[hybrid DFT (HSE06)] Ta4PtNi, (101) slab, ~8 Å thick, outermost Ni replaced by Pd: D(E) averaged from about 0.2 eV below to about 0.2 eV above EF = 0.635 states/eV per atom
[DFT (PBEsol)] (10-10) nickel germanide surface (space group P6/mmm), film 14.3 angstroms in thickness: D(E) averaged from about 0.2 eV below to about 0.2 eV above EF = 0.646 states/eV per atom
[DFT (PBEsol)] (100) TiV2N surface (space group P4/nmm), film 9.0 angstroms in thickness: D(E) averaged from about 0.2 eV below to about 0.2 eV above EF = 0.954 states/eV per atom
[DFT (PBEsol)] (100) U2Ir2In surface (space group P4/mbm), film 11.4 angstroms in thickness: D(E) averaged from about 0.2 eV below to about 0.2 eV above EF = 2.129 states/eV per atom, spin polarization P close to the Fermi level = 58.25 %
[DFT (PBEsol)] VCu2 (space group I4/mmm), (100) surface, 8.8 Å film: D(E) averaged from about 0.2 eV below to about 0.2 eV above EF = 0.829 states/eV per atom, spin polarization P close to the Fermi level = -12.71 %, max. atomic spin moment ms = 0.838 Bohr magnetons
[HSEsol] (11-20) TiIrGe surface (space group P-6m2), film 6.4 angstroms in thickness: D(E) averaged from about 0.2 eV below to about 0.2 eV above EF = 0.477 states/eV per atom
[DFT (r2SCAN)] VPd2NiGe2 (space group P21/m), (001) surface, 14.4 Å film: D(E) averaged from about 0.2 eV below to about 0.2 eV above EF = 0.488 states/eV per atom, spin polarization P close to the Fermi level = 11.75 %, max. atomic spin moment ms = 2.259 Bohr magnetons
[DFT (PBEsol)] Fe3Ge (space group Pm-3m): D(E) averaged from about 0.2 eV below to about 0.2 eV above EF = 0.760 states/eV per atom, average electron speed at the Fermi level = 2.362 10⁵ m/s, spin polarization P close to the Fermi level = -63.01 %, max. atomic spin moment ms = 2.103 Bohr magnetons [expt.: ordered moment 2.2 μB (for Fe, by magnetisation measurements)]
[TASK] AgCu (space group Cmmm): D(E) averaged from about 0.2 eV below to about 0.2 eV above EF = 0.257 states/eV per atom
[BLYP] LaZrPd2, (110) slab, thickness: approx. 7 Å, indexing: ordered cell, substitution: Lu for outermost La (remark: doubtful): D(E) averaged from about 0.2 eV below to about 0.2 eV above EF = 0.846 states/eV per atom
[DFT (r2SCAN)] TaRh, (001) slab, ~11 Å thick ({0001} of the parent hexagonal lattice), outermost Rh replaced by Cu: D(E) averaged from about 0.2 eV below to about 0.2 eV above EF = 0.963 states/eV per atom
[DFT (PBEsol)] rock-salt ThC (space group Fm-3m): D(E) averaged from about 0.2 eV below to about 0.2 eV above EF = 0.543 states/eV per atom, average electron speed at the Fermi level = 4.469 10⁵ m/s
[DFT (PBEsol)] NbRu3Ge2 (space group P4/mmm): D(E) averaged from about 0.2 eV below to about 0.2 eV above EF = 0.558 states/eV per atom
[BEEF-vdW] (001) Zr2RhNi6 surface (space group C2/m), film 18.0 angstroms in thickness: D(E) averaged from about 0.2 eV below to about 0.2 eV above EF = 1.104 states/eV per atom
[DFT (PBEsol)] (100) ZrIn3 surface (space group I4/mmm), film 4.2 angstroms in thickness: D(E) averaged from about 0.2 eV below to about 0.2 eV above EF = 0.959 states/eV per atom
[HISS] Ta8Pd (space group I4/mmm): D(E) averaged from about 0.2 eV below to about 0.2 eV above EF = 0.578 states/eV per atom
[DFT (PBEsol)] Ti2GaC (space group R-3m), (11-20) surface, 6.1 Å film: D(E) averaged from about 0.2 eV below to about 0.2 eV above EF = 0.840 states/eV per atom
[DFT (r2SCAN)] (100) Mg2Sn5 surface (space group P4/mbm), film 15.6 angstroms in thickness: D(E) averaged from about 0.2 eV below to about 0.2 eV above EF = 0.402 states/eV per atom
[DFT (r2SCAN)] RhIn2 (space group Fm-3m): D(E) averaged from about 0.2 eV below to about 0.2 eV above EF = 0.492 states/eV per atom, average electron speed at the Fermi level = 8.927 10⁵ m/s
[hybrid DFT (HSE06)] (11-20) LaIrAs2 surface (space group R-3m), film 4.1 angstroms in thickness: D(E) averaged from about 0.2 eV below to about 0.2 eV above EF = 0.479 states/eV per atom
[DFT (PBEsol)] CaIrGa4 (space group Pmma), (001) surface, 13.8 Å film: D(E) averaged from about 0.2 eV below to about 0.2 eV above EF = 0.399 states/eV per atom
[SOGGA] SrFeN2, (110) film, about 9 Å thick (on the ordered crystal's own axes), with As for the outermost N: D(E) averaged from about 0.2 eV below to about 0.2 eV above EF = 0.559 states/eV per atom
[r2SCAN+SOC] Y2ZrZn3 (space group P-3m1), (10-10) surface, 16.8 Å film: D(E) averaged from about 0.2 eV below to about 0.2 eV above EF = 0.920 states/eV per atom
[hybrid DFT (HSE06)] (010) LaYPd2In4 surface (space group Amm2), film 4.6 angstroms in thickness (remark: doubtful): D(E) averaged from about 0.2 eV below to about 0.2 eV above EF = 0.357 states/eV per atom